r2SCAN+rVV10 predicts that InLi3O3 (space group R-3c) has a bulk modulus of 118 GPa.

r2SCAN meta-GGA gives Cs2S2 (space group Immm) a bulk modulus of 13 GPa.

r2SCAN meta-GGA gives CuY2ErO6 (space group C2/m) a bulk modulus of 154 GPa.

r2SCAN meta-GGA predicts that Dion–Jacobson layered perovskite Nb3Ba2CsO10 has a bulk modulus of 95 GPa.

r2SCAN meta-GGA predicts that Hf3C2Bi2 (space group R-3m) has a bulk modulus of 60 GPa.

r2SCAN+U predicts that Ti2Cr2O7 (space group P21/c) has a bulk modulus of 211 GPa.

r2SCAN+rVV10 predicts that CrAlS3 (space group Cmc21) has a bulk modulus of 47 GPa.

r2SCAN+U gives GeWO4 (space group Cmmm) a bulk modulus of 262 GPa.

r2SCAN meta-GGA predicts that Sn4Ag3Mn (space group P-3m1) has a bulk modulus of 67 GPa.

r2SCAN+D4 predicts that 1T'-molybdenum ditelluride has a bulk modulus of 37 GPa. As measured, MoTe2 (P21/m) has a bulk modulus of 24 GPa (1T' monoclinic, high-pressure XRD equation of state).

r2SCAN+rVV10 gives YPtSb (space group F-43m) a bulk modulus of 112 GPa.

r2SCAN+rVV10 predicts that Sr3As4Te4 (space group Pmn21) has a bulk modulus of 31 GPa.

r2SCAN meta-GGA gives MoTa8TiCu8Ag22Te40 (space group P-4) a bulk modulus of 23 GPa.

GGA-PBEsol predicts that TaNi2Si (space group P63/mmc) has a bulk modulus of 238 GPa.

r2SCAN meta-GGA predicts that Lu2InSi2 (space group Pbam) has a bulk modulus of 82 GPa.

r2SCAN+rVV10 predicts that W10Ta5Rb4N20 (space group Pmm2) has a bulk modulus of 224 GPa.

r2SCAN meta-GGA gives Zr3C2Te (space group P-3m1) a bulk modulus of 160 GPa.

r2SCAN meta-GGA predicts that Li2CaMgAl2N4 (space group Pc) has a bulk modulus of 106 GPa.

r2SCAN meta-GGA predicts that CuZn2GaTe4 (space group Pc) has a bulk modulus of 52 GPa.

r2SCAN meta-GGA gives Ir2PbS4 (space group Fd-3m) a bulk modulus of 109 GPa.

r2SCAN meta-GGA predicts that ScSb5O14 (space group P21) has a bulk modulus of 160 GPa.

r2SCAN meta-GGA gives Nb3Cu2Tl2 (space group P4/nmm) a bulk modulus of 73 GPa.

r2SCAN+rVV10 predicts that MgF2 (space group Pnma) has a bulk modulus of 44 GPa. In the lab, it shows a bulk modulus of 163 GPa (PbCl2 type).

r2SCAN meta-GGA gives Ti6Fe7Al16 (space group Fm-3m) a bulk modulus of 122 GPa.

r2SCAN meta-GGA gives In3Pt2RuLa3 (space group P-62m) a bulk modulus of 91 GPa.

r2SCAN+rVV10 predicts that Mo23WIn6Rb2Se10S14 (space group Pm) has a bulk modulus of 45 GPa.

r2SCAN meta-GGA predicts that LiTeOF5 (space group P1) has a bulk modulus of 17 GPa.

r2SCAN+rVV10 gives In2NaKF6 (space group Pc) a bulk modulus of 47 GPa.

r2SCAN meta-GGA gives δ-gadolinium pyrosilicate (space group Pnma) a bulk modulus of 116 GPa.

r2SCAN meta-GGA predicts that Ti3H (space group R-3m) has a bulk modulus of 121 GPa.

r2SCAN meta-GGA predicts that BaMgPt (space group P4/nmm) has a bulk modulus of 33 GPa.

r2SCAN meta-GGA predicts that Ta2W2As (space group P4/nmm) has a bulk modulus of 150 GPa.